DFT results

compound & space group & system & method & cell volume per atom [A^3/atom] & measured \\
\hline
cubic VRh3 & Pm-3m & +2.4% uniaxial strain parallel to [001] & MACE-MPA-0 (machine-learned potential) & 14.1 & unstrained VRh3 (Pm-3m): volume = 13.55 Å³/atom (diffraction) \\
monoclinic selenium & C2/m & - & PBE+D2 & 22.3 & Se (P21/c): volume = 28.47 Å³/atom (173 K, diffraction) \\